| Crystal | Symmetry | Method | Remark | Largest local moment [Bohr magnetons] | Magnetization [T] | Modulus of the electron spin polarization P(E_F) [%] | Energy of the lowest non-ferromagnetic order relative to the ferromagnetic state [meV per magnetic atom] | experimental value |
|---|---|---|---|---|---|---|---|---|
| tetragonal UCoAs2 | P4/nmm | r2SCAN | the magnetic order is undecided | 2.00 | 0.09 | 49 | -82 | net moment = 0.45 μB/atom (roughly) |